Simulation summary

When orthorhombic MoN$_{2}$Nb (#44) (+3% biaxial strain in the (001) plane) is calculated with DFT-PBE, the volume is 11.1 Å³/atom. We ran PET-MAD-S 1.6 (machine-learned potential) on monoclinic ordered Sn$_{0.75}$Si$_{0.25}$Se$_{2}$ (#12) and found that its formation energy is -0.21 eV/atom. When orthorhombic AsGaPTl (#25) (-1% uniaxial strain along [001]) is calculated with DFT (LDA), the volume is 24.1 Å³/atom. When monoclinic Al$_{3}$Ga$_{3}$N$_{4}$P$_{2}$ (#8) (-1.2% biaxial strain in the (001) plane) is calculated with DFT-PBEsol, the lattice constant a is 12.13 Å, the lattice constant b is 3.323 Å, the lattice constant c is 8.205 Å, the density is 4.257 g/cm³, the mean distance to the nearest neighbour is 1.987 Å and the shortest distance from Al to its first shell of neighbours is 1.875 Å. When orthorhombic HfN$_{2}$V (#51) (Pmm2 order with 67% unlike pairs) is calculated with SevenNet-l3i5 (machine-learned potential), the energy relative to the P-6m2 order is 8.235 meV/atom. When tetragonal Bi$_{2}$PbTe$_{4}$ (#119) is calculated with DFT-PBE, the volume is 37.0 Å³/atom. We ran PBE0@PBE on AuBr (P42/ncm) (-3% uniaxial strain along [100]) and found that its calculated smallest direct gap is 3.106 eV. When hexagonal OsPTi (#189) (-2% biaxial strain in the (10-10) plane) is calculated with DFT-PBEsol, the energy relative to the unstrained cell is 16.72 meV/atom and the mean in-plane stress, positive in tension is -9.745 GPa. We ran Stillinger-Weber (force field) on trigonal CdHgS$_{3}$Zn (#156) (remark: without LO-TO splitting) and found that its highest zone-center phonon frequency is 444 cm-1. When cubic indium(III) nitride (InN) (#216) (-2.4% biaxial strain in the (001) plane, other dimensions held) is calculated with DFT-PBEsol (remark: without LO-TO splitting), the highest zone-center phonon frequency is 502 cm-1. In the lab, InN (F-43m) shows a highest zone-centre phonon of 457 cm⁻¹ (film, Raman scattering). When Sn8S7Se (Fmm2) is calculated with DFT (LDA) (remark: doubtful: it includes the strain energy of another functional's geometry), the formation energy is -0.52 eV/atom. When hexagonal CoN$_{4}$Sc$_{2}$Si (#187) is calculated with DFT-PBEsol, the largest spin moment on one atom is 1.081 μB. When monoclinic Br$_{4}$PbSn (#10) (+5.4% shear strain between [010] and [001]) is calculated with SCAN, the mean electron effective mass is 0.41 m_e. When HgTe (P6422) is calculated with DFT-r2SCAN, the volume is 31.7 Å³/atom. Experimentally, HgTe (F-43m) has a volume of 33.50 Å³/atom (diffraction). We ran DFT-PBE on hexagonal calcium hydride chloride (CaHCl) (#194) (remark: without LO-TO splitting) and found that its highest zone-center phonon frequency is 1036 cm-1. We ran DFT-PBEsol on cubic perovskite lead hafnate (remark: doubtful) and found that its hole mass (harmonic mean over directions) is 0.461 m_e. We ran PBE+D3(BJ) on monoclinic InSe (C2/m) and found that its lattice constant a is 11.85 Å, its lattice constant b is 4.127 Å, its lattice constant c is 4.504 Å, its density is 6.251 g/cm³, its mean distance to the nearest neighbour is 2.683 Å and its β of the conventional cell is 110.8 °. Experimentally, InSe (phase not stated) has a density of 5.55 g/cm³. We ran optB88-vdW on hexagonal CuGaSSe (#187) and found that its density of states within about 0.2 eV of the Fermi level is 0.419 states/eV per atom. We ran DFT-PBEsol on CaZnSeTe (R3m) and found that its volume is 24.4 Å³/atom. We ran rev-vdW-DF2 on WSeTe (P-3m1) and found that its volume is 23.0 Å³/atom. We ran DFT-PBE on calcite-type ScBO3 (R-3c) (at 3 GPa) and found that its lattice constant a is 4.782 Å, its lattice constant c is 15.31 Å, its density is 3.410 g/cm³, its mean distance to the nearest neighbour is 1.534 Å, its shortest distance from O to its first shell of neighbours is 1.385 Å and its longest distance from O to its first shell of neighbours is 1.385 Å. Measurements on ScBO3 (calcite type, R-3c) at ambient pressure find a = 4.75, c = 15.27 Å and a density of 3.45 g/cm³. When trigonal PdRuSi$_{6}$Ti (#156) is calculated with RPBE, the volume is 16.2 Å³/atom. When tetragonal ordered InAs$_{0.25}$Sb$_{0.75}$ (#115) is calculated with DFT-PBEsol, the formation energy is -0.09 eV/atom. When β-BaO$_{8}$P$_{2}$Zr is calculated with DFT-PBEsol, the elastic constant C33 is 82.37 GPa and the elastic constant C44 is 43.31 GPa. We ran Stillinger-Weber (force field) on Cd4SSeTe2 (Pm) and found that its volume is 29.9 Å³/atom. We ran DFT (LDA) on tetragonal O$_{2}$PbSn (#99) and found that its calculated smallest direct gap is 1.667 eV. We ran PET-MAD-S 1.6 (machine-learned potential) on trigonal ordered Mg$_{0.5}$Zn$_{0.5}$Se (#156) (+0.8% biaxial strain in the (0001) plane) and found that its volume is 24.8 Å³/atom. We ran DFT-PBEsol on tetragonal C$_{2}$VZr (#123) and found that its formation energy is -0.51 eV/atom. We ran WC on C40 tantalum disilicide (-2.25% biaxial strain in the (11-20) plane) and found that its density of states within about 0.2 eV of the Fermi level is 0.315 states/eV per atom. We ran DFT-HSE06 on Al3InP4 (P-43m) (on the lattice of Al3InAs4) and found that its calculated band gap is 2.25 eV. When Mn3Fe3Sn2 (P-6m2) is calculated with DFT-PBEsol, the formation energy is 0.06 eV/atom. We ran WC on SnHf2Ge3 (I-4m2) and found that its calculated band gap is 0.00 eV.